Calculated properties

We ran a hydrogen-like model (on r²SCAN+rVV10's band mass) on a Cu interstitial defect in rhombohedral As₂Te₂Se [No. 166] (remark: a hydrogen-like estimate) and found that its donor ionization energy is 0.00 eV and its energy separation between the deepest defect level and the nearest band edge is 0.00 eV. When α-WB [No. 141] is calculated with DFT-r2SCAN, the formation energy per atom is -0.38 eV atom⁻¹. When it is measured, the formation enthalpy is -66.1 kJ/mol (tetragonal, 298 K). We ran DFT-HSE06 on orthorhombic Al₄CdAs₄S [No. 31] and found that its formation energy per atom is -0.66 eV atom⁻¹. We ran the study of adsorption in HSE06+D4 (starting from r²SCAN's structures) on a (010) slab of orthorhombic Ti₂La₂O₇ [No. 36] and found that its E_ads of OH (HSE06+D4) is 2.22 eV. When (NH3OH)2C4O4N10·H2O [P21] is calculated with r²SCAN+rVV10, the bulk modulus B is 27 GPa. When orthorhombic Zn₂Au₄Dy₃ [No. 38] is calculated with r²SCAN+rVV10, the formation energy per atom is -0.81 eV atom⁻¹. When hexagonal AlScCO [No. 186] is calculated with derived from HSE06, and from the study of doping limits (r²SCAN+rVV10, against HSE06's band edges), the Fermi energy range ΔE_F between the two doping limits is 2.41 eV. We ran DFT-r2SCAN on orthorhombic Al₉Ir₃Dy₂ [No. 63] (remark: 4f moments left out) and found that its magnetic moment is 0.00 μB/atom. When CrVO3 [R3c] is calculated with r²SCAN+U (remark: the magnetic order is undecided), the max. atomic moment is 2.39 Bohr magnetons, the saturation magnetisation μ_0M_s is 0.00 T and the lowest energy among non-FM spin configurations, referenced to FM is -29 meV per magnetic atom. When hexagonal NbScN₂ [No. 194] is calculated with DFT-HSE06, the calculated energy band gap is 0.42 eV. When Y3CuO6 [P-1] is calculated with DFT-r2SCAN, the formation energy per atom is -3.07 eV atom⁻¹. We ran r²SCAN+rVV10 on tetragonal ThBiTe [No. 129] and found that its elongation of the Wulff polyhedron is 1, its Wulff shape flatness is 1.141, its fraction of the Wulff shape covered by the predominant {hkl} family is 44 %, its weighted surface energy of the Wulff shape is 0.70 J/m², its 5 nm particle formation energy is -0.916 eV atom⁻¹ and its sphericity Ψ of the equilibrium particle shape is 0.93. We ran DFT-r2SCAN on tetragonal NiSrSi₃ [No. 107] and found that its volume is 17.0 A^3/atom. We ran r²SCAN+rVV10 on a (01-1) slab of triclinic Ca₅Ge₃O₁₁ [No. 2] and found that its E_surf is 0.94 J/m². We ran r²SCAN+rVV10 on a (0001) slab of trigonal ordered In₀.₅Ga₀.₅Se [No. 156] (remark: from the mean of two faces 0.5 eV apart) and found that its EA (semi-local DFT) is 4.47 eV and its VBM depth below vacuum (semi-local functional) is 4.94 eV. When a neutral monovacancy in Pt (Pt-rich) is calculated with r²SCAN+rVV10, the formation energy E_f is 0.74 eV. Experimentally, Pt (fcc, Fm-3m) has a vacancy formation energy of 1.51 eV. When a (116) slab of tetragonal Al₅Ni₂Zr [No. 139] (no spin) is calculated with DFT-r2SCAN, the E_surf is 1.83 J/m². We ran r²SCAN+rVV10 on an O interstitial defect in wurtzite MgTe and found that its O binding energy (one added atom) is 1.41 eV, its relaxation volume Ω_rel of an interstitial oxygen atom is 0.6 Å^3 and its total magnetic moment of the cell with one extra O atom relative to the pristine cell is 0.00 Bohr magnetons. We ran DFT-r2SCAN on a (0001) slab of rhombohedral CuPdBa₂ [No. 160] and found that its E_surf is 0.21 J/m². We ran a hybrid's calculation of manganese's light (HSE06 ΔSCF on r²SCAN+U's structure, scaled to measurement) on AgZn2GaS4 [I-42m] and found that its Mn²⁺ photoluminescence (PL) energy is 2.011 eV. When tetragonal ordered Mg₀.₂₅Cd₀.₂₅Zn₀.₅Se [No. 82] is calculated with DFT-HSE06, the calculated energy band gap is 2.37 eV. When cubic SnCu₆O₈ [No. 225] is calculated with DFT-r2SCAN, the volume is 12.7 A^3/atom. We ran G0W0 with the Bethe-Salpeter equation (from r²SCAN) on monoclinic NiLi₂O₃ [No. 12] (remark: estimated for the indirect exciton, with the direct one at 1.75 eV) and found that its calculated optical gap E_opt from G_0W_0 plus the Bethe-Salpeter equation is 1.59 eV. We ran DFT-r2SCAN on monoclinic IrAg₂O₄ [No. 10] and found that its max. atomic moment is 0.49 Bohr magnetons, its saturation magnetisation μ_0M_s is 0.08 T, its absolute value of the spin polarization at E_F is 5 % and its lowest energy among non-FM spin configurations, referenced to FM is 5 meV per magnetic atom. When the (10-10) surface of Ba3ZnRu2O9 [P63/mmc] is calculated with DFT-r2SCAN, the adsorption energy E_ads of H at the r2SCAN level is -0.837 eV, the adsorption energy of CO calculated with the r²SCAN functional is -0.26 eV and the atomic hydrogen adsorption energy minus CO adsorption energy from the r²SCAN meta-GGA is -0.58 eV. When tetragonal Bi₃O₂Se₃ [No. 139] is calculated with r²SCAN+rVV10, the mass per unit volume is 8.24 g/cm3, the formation energy with respect to competing phases is 39 meV atom⁻¹ and the cohesive energy is 3.48 eV atom⁻¹. When rhombohedral Bi₃Te₄ [No. 166] is calculated with DFT (LDA), the formation energy per atom is -0.16 eV atom⁻¹. We ran TASK on zircon VScO₄ and found that its calculated TASK lowest direct band gap minus fundamental band gap is 0.00 eV. We ran HSEsol on Ag16ScGa8Al7Se32 [I-4] and found that its calculated band gap in the presence of spin-orbit coupling is 1.81 eV, its mass per unit volume is 5.39 g/cm3 and its formation energy with respect to competing phases is 13 meV atom⁻¹. We ran DFT-r2SCAN on monoclinic MnSiB [No. 11] and found that its bulk modulus B is 211 GPa. When a (110) slab of tetragonal ReLiO₂F₄ [No. 113] is calculated with r²SCAN+rVV10, the E_surf is 0.24 J/m². We ran the study of doping limits (r²SCAN, against HSE06's band edges) on monoclinic SnZrO₄ [No. 13] and found that its Fermi-level limit for hole doping, measured upward from the top of the valence band is 1.28 eV, its CBM energy minus n-type Fermi-level pinning energy is 0.49 eV and its minimum of the electron and hole doping limits is 0.49 eV.